Simulation summary

Task: estimate the LDA result for the point defect O(N) (next to 2 Hf and 4 Ti) in HfTi5N6 (P-1) (1 out of 12).
Answer: density of states within about 0.4 eV of the Fermi energy 0.403 states/eV per atom

Q: What does PBE give for the point defect V(Se)^{×} in Sc2MnSe4 (Fd-3m) (28-atom cell, chemical potentials of the pure elements)?
A: The energy of formation is 3.43 eV.

Q: What does rSCAN give for Fe (Fm-3m)?
A: The density of states within about 0.4 eV of the Fermi energy is 0.886 states/eV per atom, the spin polarization around the Fermi energy is -53.46 % and the maximum spin magnetic moment on a single atom is 2.537 Bohr magnetons.
Experimentally, Fe (γ (fcc)) has an ordered moment of 0.7 μB (for Fe, precipitates in fcc copper, 1.5-4.6 K, neutron diffraction).

Task: estimate the PBEsol result for a (110)-oriented surface of zinc-blende GaP (t_film = 11.7 Å).
Answer: EA 4.22 eV
Experiment gives it an electron affinity of 3.74 eV ((110) face, photoemission ionisation energy less the band gap).